DFT results

* Fe4Ni (space group Fmmm), -2% biaxial strain in the (001) plane: DFT-PBEsol lattice parameter a 2.780 Å, lattice parameter b 3.825 Å, c-axis lattice parameter 19.88 Å, mass per unit volume 8.863 g cm⁻³, average nearest-neighbor distance 2.364 Å, minimum first-shell distance around Ni 2.364 Å
* cassiterite (tin dioxide), +1.5% (110) biaxial strain, out-of-plane dimension fixed: DFT (LDA) calculated lowest direct bandgap 0.577 eV; vs experimental value: unstrained SnO2 (P42/mnm): band gap = 3.5 eV (approximate)
* tetragonal Be12Hf (space group I4/mmm, tetragonal): DFT-PBEsol electronic density of states near the Fermi level (within about 0.4 eV) 0.192 states/eV per atom
* TiTa2W3 (space group P2/m), +2.4% biaxial strain in the (100) plane: EAM (force field) cell volume per atom 17 Å3/atom
* trigonal zinc sulfide (space group P3m1, trigonal): DFT-PBE direction-averaged hole mass m_h (harmonic mean) 0.382 m_0; vs experimental value: ZnS (phase not stated): hole mass = 0.58 m_e (300 K, zincblende and wurtzite not distinguished)
* GaAlP2 (space group P3m1): revPBE (remark: without LO-TO splitting) top zone-centre optical mode 419 1/cm
* Ta2NS (space group Amm2), -1.2% uniaxial strain along [010]: DFT-PBEsol cell volume per atom 14 Å3/atom
* W2Se3S (space group Cm): GFN1-xTB (tight binding) calculated lowest direct bandgap 1.711 eV
* trigonal cesium antimony chloride (space group P321, trigonal), at 6 GPa: LAK electron band mass 0.40 m_0
* SrSnN2 (space group P4/nmm), at 20 GPa: revTPSS electron band mass 0.38 m_0
* ordered H2Mg0.5Cd0.5O2, sheet, in-plane strain: +1%, biaxial: DFT-PBEsol electron band mass 0.52 m_0
* orthorhombic Nb2PtPdSi2 (space group Pmn2_1, orthorhombic), +3% biaxial strain parallel to (001): DFT-PBE calculated band gap 0.0 eV
* monoclinic Hf3NbO8 (space group P2/m, monoclinic): PET-OMat-S (machine-learned potential) frequency of the lowest Γ-point optical mode (negative values denote imaginary frequencies) 70.81 1/cm
* Pd5CuSn6 (space group P-3m1), on the lattice of Au5CuSn6: WC electronic density of states near the Fermi level (within about 0.4 eV) 0.479 states/eV per atom
* orthorhombic ordered Zr0.8Hf0.2S2 (space group Immm, orthorhombic): DFT-PBEsol cell volume per atom 20 Å3/atom
* HfO2 (space group Pca21): rVV10 cell volume per atom 11 Å3/atom; vs experimental value: HfO2 (P21/c): volume = 11.53 Å³/atom (diffraction)
* trigonal ordered Cd0.25Zn0.75S (space group P3m1, trigonal): DFT (LDA) ΔH_f -0.8 eV atom⁻¹
* hexagonal zinc silicon nitride (space group P-6m2, hexagonal): DFT (LDA) frequency of the lowest Γ-point optical mode (negative values denote imaginary frequencies) -221.2 1/cm
* monoclinic NiP2SiSe6 (space group C2, monoclinic): rev-vdW-DF2 mean Si-site bond distance (CN = 6) 2.680 Å
* orthorhombic Ba2CaHf3O9 (space group Amm2, orthorhombic), ε_[100] = -1.2%, uniaxial: PET-OMAD-S (machine-learned potential) cell volume per atom 14 Å3/atom
* K2PdC2 (space group P-3m1): GW (G0W0 from PBE) calculated band gap 2.1 eV; vs experimental value: optical gap = 2.55 eV (at the absorption edge's inflection point, at an unstated temperature, by diffuse reflectance, on a powder)
* rhombohedral InGa5N6 (space group R3, rhombohedral): GLLB-SC electron band mass 0.15 m_0
* lithium niobite (LiNbO2), +3% (0001) biaxial strain, out-of-plane dimension fixed: DFT-PBEsol frequency of the lowest Γ-point optical mode (negative values denote imaginary frequencies) 61.73 1/cm
* Cd2Ti2P3Cl3 (space group C2/m), at 4.5 GPa: PBEsol0 calculated band gap 1.3 eV